compound  space group  case  functional  remark  result  lab value
D022 TiAl3  I4/mmm  +3% biaxial strain in the (001) plane  PBEsol  -  lattice constant a 3.935 angstrom; cell length c 8.442 angstrom; density ρ 3.272 g cm⁻³; mean nearest-neighbour (NN) spacing 2.783 angstrom; distance from aluminum to the closest atom in its first coordination shell 2.783 angstrom; longest Al bond length in the first coordination shell 2.886 angstrom  unstrained TiAl3 (tetragonal, I4/mmm): a = 3.849 Å; unstrained TiAl3 (I4/mmm): density 3.4 g/cm³
NbTi$_2$ZrHfN$_5$  Imm2, orthorhombic  +2% [010] uniaxial strain  r2SCAN  -  lattice constant a 3.110 angstrom; b lattice parameter 4.510 angstrom; cell length c 15.53 angstrom; density ρ 8.054 g cm⁻³; mean nearest-neighbour (NN) spacing 2.174 angstrom; distance from hafnium to the closest atom in its first coordination shell 2.167 angstrom  -
EuPt6B4  P-3m1  -  PBE+U  -  lattice constant a 6.166 angstrom; cell length c 5.320 angstrom  -
Y$_2$O$_2$Te (yttrium oxytelluride)  I4/mmm, tetragonal  +1% isotropic strain within the (001) plane  PBEsol  -  lattice constant a 3.928 angstrom; cell length c 12.22 angstrom; density ρ 5.942 g cm⁻³; mean nearest-neighbour (NN) spacing 2.469 angstrom; distance from oxygen to the closest atom in its first coordination shell 2.232 angstrom; longest O bond length in the first coordination shell 2.232 angstrom  -
Zn$_2$CdO$_3$  P3m1, trigonal  +2% isotropic strain within the (0001) plane  PBE  -  lattice constant a 3.440 angstrom; cell length c 16.39 angstrom; density ρ 5.756 g cm⁻³; mean nearest-neighbour (NN) spacing 2.030 angstrom; distance from cadmium to the closest atom in its first coordination shell 2.171 angstrom; longest Cd bond length in the first coordination shell 2.242 angstrom  -
KMnAsO4  Pna21  -  PBE+U  -  lattice constant a 8.991 angstrom; b lattice parameter 10.02 angstrom; cell length c 5.355 angstrom  -
Cd3Hg2Te5  R3m  at 0.5 GPa  PBE  -  lattice constant a 4.674 angstrom; cell length c 57.09 angstrom; density ρ 6.347 g cm⁻³; mean nearest-neighbour (NN) spacing 2.857 angstrom; distance from cadmium to the closest atom in its first coordination shell 2.854 angstrom; longest Cd bond length in the first coordination shell 2.859 angstrom  -
In$_3$ClBr$_2$  P$\bar{6}$m2, hexagonal  -  PBEsol  doubtful  lattice constant a 4.308 angstrom; cell length c 12.14 angstrom  -
In3Se2S  Cm  +1.5% biaxial strain in the (001) plane  PBE+D3(BJ)  -  lattice constant a 20.99 angstrom; b lattice parameter 4.047 angstrom; cell length c 8.464 angstrom; density ρ 5.136 g cm⁻³; mean nearest-neighbour (NN) spacing 2.613 angstrom; distance from indium to the closest atom in its first coordination shell 2.555 angstrom  -
GaHg$_2$Fe  P4$_2$/mnm, tetragonal  -  PBE  -  lattice constant a 6.347 angstrom; cell length c 8.003 angstrom  -
TaWO4  Cmmm  at 5 GPa  PBEsol  -  lattice constant a 6.971 angstrom; b lattice parameter 7.011 angstrom; cell length c 2.742 angstrom; density ρ 10.63 g cm⁻³; mean nearest-neighbour (NN) spacing 1.982 angstrom; mean bond length between the W site and its 6 nearest neighbours 2.012 angstrom  -
cubic lanthanum titanium trioxide  -  at 3 gigapascals  PBEsol  -  lattice constant a 3.889 angstrom; density ρ 6.629 g cm⁻³; mean nearest-neighbour (NN) spacing 2.105 angstrom; mean bond length between the Ti site and its 6 nearest neighbours 1.944 angstrom  LaTiO3 (Pm-3m) at ambient pressure: a = 3.92 Å (diffraction)
GeBi$_2$Sb$_2$Te$_7$  P$\bar{3}$m1, trigonal  +0.5% isotropic strain within the (0001) plane  rev-vdW-DF2  -  lattice constant a 4.369 angstrom; cell length c 23.64 angstrom; density ρ 6.916 g cm⁻³; mean nearest-neighbour (NN) spacing 3.060 angstrom; distance from tellurium to the closest atom in its first coordination shell 3.016 angstrom; longest Te bond length in the first coordination shell 3.270 angstrom  -
ordered In$_{0.5}$Ga$_{0.5}$Se  R3m, rhombohedral  at 6 gigapascals  r2SCAN+D3(BJ)  -  lattice constant a 3.755 angstrom; cell length c 23.11 angstrom; density ρ 6.047 g cm⁻³; mean nearest-neighbour (NN) spacing 2.496 angstrom; distance from selenium to the closest atom in its first coordination shell 2.435 angstrom; longest Se bond length in the first coordination shell 2.570 angstrom  -
Sn$_2$Cu$_3$Ni$_3$  Pmm2, orthorhombic  -  LDA  -  lattice constant a 4.194 angstrom; b lattice parameter 5.294 angstrom; cell length c 4.555 angstrom; density ρ 9.919 g cm⁻³; mean nearest-neighbour (NN) spacing 2.543 angstrom; distance from nickel to the closest atom in its first coordination shell 2.556 angstrom  -
AlScMgO$_4$  R3m, rhombohedral  -  PBEsol  -  lattice constant a 3.242 angstrom; cell length c 24.84 angstrom; density ρ 3.531 g cm⁻³; mean nearest-neighbour (NN) spacing 1.929 angstrom; distance from magnesium to the closest atom in its first coordination shell 1.949 angstrom; longest Mg bond length in the first coordination shell 1.979 angstrom  -
Ni$_4$ZrSrP$_4$  C2/m, monoclinic  -  PBEsol  -  lattice constant a 10.08 angstrom; b lattice parameter 3.810 angstrom; cell length c 7.677 angstrom; density ρ 6.538 g cm⁻³; mean nearest-neighbour (NN) spacing 2.346 angstrom; angle β between the conventional lattice vectors a and c 112.2 degrees  -
W2Mo2Se3Te5  Pm  -  PBE+D3(BJ)  -  lattice constant a 6.197 angstrom; b lattice parameter 3.375 angstrom; cell length c 13.29 angstrom; density ρ 8.624 g cm⁻³; mean nearest-neighbour (NN) spacing 2.658 angstrom; angle β between the conventional lattice vectors a and c 96.24 degrees  -
Nb$_3$TiHf$_2$N$_6$  P3m1, trigonal  +1.5% [11$\bar{2}$0] uniaxial strain  LDA  -  lattice constant a 3.092 angstrom; cell length c 15.03 angstrom; density ρ 10.14 g cm⁻³; mean nearest-neighbour (NN) spacing 2.168 angstrom; distance from niobium to the closest atom in its first coordination shell 2.180 angstrom; longest Nb bond length in the first coordination shell 2.223 angstrom  -
Sc4InN5  R-3m  +0.8% biaxial strain in the (0001) plane  PBE  -  lattice constant a 3.256 angstrom; cell length c 39.13 angstrom; density ρ 5.055 g cm⁻³; mean nearest-neighbour (NN) spacing 2.277 angstrom; distance from indium to the closest atom in its first coordination shell 2.337 angstrom; longest In bond length in the first coordination shell 2.337 angstrom  -
ordered Si$_{0.5}$Ge$_{0.25}$Sn$_{0.25}$  P$\bar{4}$m2, tetragonal  +2.4% isotropic strain within the (001) plane  LDA  -  lattice constant a 4.144 angstrom; cell length c 5.630 angstrom; density ρ 4.250 g cm⁻³; mean nearest-neighbour (NN) spacing 2.477 angstrom; distance from tin to the closest atom in its first coordination shell 2.565 angstrom; longest Sn bond length in the first coordination shell 2.565 angstrom  -
Nb$_3$HfN$_4$  R$\bar{3}$m, rhombohedral  at 4 gigapascals  PBEsol  -  lattice constant a 3.103 angstrom; cell length c 30.43 angstrom; density ρ 10.08 g cm⁻³; mean nearest-neighbour (NN) spacing 2.190 angstrom; distance from nitrogen to the closest atom in its first coordination shell 2.174 angstrom; longest N bond length in the first coordination shell 2.209 angstrom  -
Pt2Ni2SiGe3  Pm  -1% biaxial strain in the (001) plane  PBEsol  -  lattice constant a 5.385 angstrom; b lattice parameter 3.521 angstrom; cell length c 6.012 angstrom; density ρ 10.98 g cm⁻³; mean nearest-neighbour (NN) spacing 2.359 angstrom; distance from nickel to the closest atom in its first coordination shell 2.260 angstrom  -
ZnS (zinc sulfide)  P3m1, trigonal  -3.6% isotropic strain within the (0001) plane  r2SCAN  -  lattice constant a 3.672 angstrom; cell length c 25.48 angstrom; density ρ 4.351 g cm⁻³; mean nearest-neighbour (NN) spacing 2.291 angstrom; distance from sulfur to the closest atom in its first coordination shell 2.291 angstrom; longest S bond length in the first coordination shell 2.318 angstrom  unstrained ZnS (phase not stated): density 4.08 g/cm³ (CVD material)